Within PBEsol, WMo [Ama2] (+2.4% biaxial strain in the (010) plane) is found to have an a-axis lattice constant of 5.119 Å, a b lattice parameter of 6.947 Å, a length of lattice vector c of 7.274 Å, a volumetric mass density of 14.37 g cm⁻³, an avg. NN distance rNN of 2.585 Å and a d_min(Mo–first shell) of 2.514 Å.
Ga2NbScSb2 [Amm2] (biaxially strained by +2.4% in the (001) plane) was studied in PBEsol, where its a-axis lattice constant equals 4.026 Å, its b lattice parameter equals 4.036 Å, its length of lattice vector c equals 14.73 Å, its volumetric mass density equals 7.227 g cm⁻³, its avg. NN distance rNN equals 2.846 Å and its d_min(Nb–first shell) equals 2.905 Å.
GeSiCSn [P3m1] was studied in rev-vdW-DF2, where its a-axis lattice constant equals 3.361 Å, its length of lattice vector c equals 15.25 Å, its volumetric mass density equals 5.152 g cm⁻³ and its avg. NN distance rNN equals 2.205 Å.
When ZnAu (Pm-3m) is measured, a = 3.151 Å (single crystal, 286 K, X-ray diffraction). Within PBEsol, CsCl-type ZnAu is found to have an a-axis lattice constant of 3.129 Å, a volumetric mass density of 14.21 g cm⁻³, an avg. NN distance rNN of 2.710 Å, a d_min(Au–first shell) of 2.710 Å and a largest Au–ligand distance in the first coordination shell of 2.710 Å.
Zn3K2P2Br2 [Ima2] was studied in PBE, where its a-axis lattice constant equals 14.15 Å, its b lattice parameter equals 11.62 Å, its length of lattice vector c equals 6.189 Å, its volumetric mass density equals 3.237 g cm⁻³ and its avg. NN distance rNN equals 2.614 Å.
ordered Ga0.5Al0.5N [P3m1] (biaxially strained by -2% in the (0001) plane) was studied in PBE, where its a-axis lattice constant equals 3.109 Å, its length of lattice vector c equals 15.56 Å, its volumetric mass density equals 4.769 g cm⁻³, its avg. NN distance rNN equals 1.907 Å, its d_min(Ga–first shell) equals 1.925 Å and its largest Ga–ligand distance in the first coordination shell equals 1.978 Å.
InAgPBr [I2_12_12_1] was studied in PBEsol, where its a-axis lattice constant equals 6.060 Å, its b lattice parameter equals 6.268 Å, its length of lattice vector c equals 11.63 Å, its volumetric mass density equals 5.015 g cm⁻³, its avg. NN distance rNN equals 2.511 Å and its d_min(P–first shell) equals 2.391 Å.
Within PBEsol, Al8NAs4Sb3 [P3m1] (at 1 GPa) is found to have an a-axis lattice constant of 4.014 Å, a length of lattice vector c of 26.54 Å, a volumetric mass density of 4.013 g cm⁻³, an avg. NN distance rNN of 2.400 Å, a d_min(Al–first shell) of 1.853 Å and a largest Al–ligand distance in the first coordination shell of 2.662 Å.
Within PBE, Sn3Mn4MgK2 [I4/mmm] is found to have an a-axis lattice constant of 4.560 Å and a length of lattice vector c of 23.87 Å.
Within LDA, Cu2Co3 [Immm] (uniaxially strained by +0.8% along [100]) is found to have an a-axis lattice constant of 2.454 Å, a b lattice parameter of 3.493 Å, a length of lattice vector c of 12.12 Å, a volumetric mass density of 9.711 g cm⁻³, an avg. NN distance rNN of 2.415 Å and a d_min(Cu–first shell) of 2.408 Å.
Experiment gives MnSeO4 (Pnma) a = 9.219, b = 7.027, c = 4.96 Å (diffraction, on the paper's own axes). Within PBE+U, MnSeO4 [Pnma] is found to have an a-axis lattice constant of 9.381 Å, a b lattice parameter of 7.138 Å and a length of lattice vector c of 5.107 Å.
In experiments on CoSi2 (Fm-3m), a = 5.376 Å (fluorite type) and the density is 4.96 g/cm³ (X-ray). fluorite-type CoSi2 was studied in PBEsol, where its a-axis lattice constant equals 5.313 Å, its volumetric mass density equals 5.097 g cm⁻³ and its avg. NN distance rNN equals 2.301 Å.
Within PBE, NbZr3C4 [R-3m] (biaxially strained by -0.5% in the (0001) plane) is found to have an a-axis lattice constant of 3.270 Å, a length of lattice vector c of 32.34 Å, a volumetric mass density of 6.898 g cm⁻³, an avg. NN distance rNN of 2.306 Å, a d_min(Nb–first shell) of 2.269 Å and a largest Nb–ligand distance in the first coordination shell of 2.269 Å.
Within PBE, MoTi3Si4 [Pm] is found to have an a-axis lattice constant of 4.975 Å, a b lattice parameter of 3.667 Å, a length of lattice vector c of 6.437 Å, a volumetric mass density of 4.976 g cm⁻³, an avg. NN distance rNN of 2.474 Å and a lattice parameter β (conventional cell) of 90.61 deg.
ordered Si0.5Sn0.5 [P3m1] (biaxially strained by -1% in the (0001) plane) was studied in PBE, where its a-axis lattice constant equals 4.243 Å, its length of lattice vector c equals 14.06 Å, its volumetric mass density equals 4.448 g cm⁻³, its avg. NN distance rNN equals 2.544 Å, its d_min(Sn–first shell) equals 2.607 Å and its largest Sn–ligand distance in the first coordination shell equals 2.875 Å.
Within PBE, Co2Tb4LuAs [I4/mcm] is found to have an a-axis lattice constant of 7.471 Å and a length of lattice vector c of 12.99 Å.
CrLi2O3 [C2/c] was studied in PBE+U, where its a-axis lattice constant equals 9.075 Å, its b lattice parameter equals 5.826 Å, its length of lattice vector c equals 5.347 Å and its lattice parameter β (conventional cell) equals 118.7 deg.
Within PBEsol, ordered Na0.75Li0.25S [P-3m1] is found to have an a-axis lattice constant of 4.375 Å, a length of lattice vector c of 9.771 Å, a volumetric mass density of 2.093 g cm⁻³, an avg. NN distance rNN of 2.488 Å, a d_min(Na–first shell) of 2.747 Å and a largest Na–ligand distance in the first coordination shell of 2.918 Å.
Within PBE+U, In3Au3Gd [Pmmn] is found to have an a-axis lattice constant of 4.564 Å, a b lattice parameter of 7.525 Å and a length of lattice vector c of 9.495 Å.
TiCaCl5 [C2/c] was studied in PBEsol, where its a-axis lattice constant equals 10.92 Å, its b lattice parameter equals 7.781 Å, its length of lattice vector c equals 9.252 Å, its volumetric mass density equals 2.452 g cm⁻³, its avg. NN distance rNN equals 2.427 Å and its lattice parameter β (conventional cell) equals 114.0 deg.
SnZn4Se4Te [R3m] was studied in rev-vdW-DF2, where its a-axis lattice constant equals 4.050 Å, its length of lattice vector c equals 54.69 Å, its volumetric mass density equals 5.281 g cm⁻³ and its avg. NN distance rNN equals 2.520 Å.
In experiments on Cs2O (R-3m), a = 4.269 Å (anti-CdCl2 type) and the density is 4.65 g/cm³ (hexagonal, 298 K). Within r²SCAN, anti-CdCl2-type Cs2O is found to have an a-axis lattice constant of 4.204 Å, a length of lattice vector c of 20.21 Å, a volumetric mass density of 4.539 g cm⁻³, an avg. NN distance rNN of 2.860 Å, a d_min(Cs–first shell) of 2.860 Å and a largest Cs–ligand distance in the first coordination shell of 2.860 Å.
Within PBE, ordered In0.125Ga0.875P0.125As0.875 [Cm] (biaxially strained by +3% in the (001) plane) is found to have an a-axis lattice constant of 28.57 Å, a b lattice parameter of 4.192 Å, a length of lattice vector c of 6.967 Å, a volumetric mass density of 4.793 g cm⁻³, an avg. NN distance rNN of 2.494 Å and a d_min(P–first shell) of 2.415 Å.
Measurements on AsS (P21/c) find a = 9.323, b = 13.555, c = 6.588 Å (realgar (alpha), monoclinic P2_1/n, single crystal, single-crystal X-ray diffraction, on the paper's own axes) and a density of 3.56 g/cm³ (realgar). Within r²SCAN+D3(BJ), alpha-AsS is found to have an a-axis lattice constant of 6.593 Å, a b lattice parameter of 13.53 Å, a length of lattice vector c of 9.753 Å, a volumetric mass density of 3.565 g cm⁻³, an avg. NN distance rNN of 2.239 Å and a lattice parameter β (conventional cell) of 113.5 deg.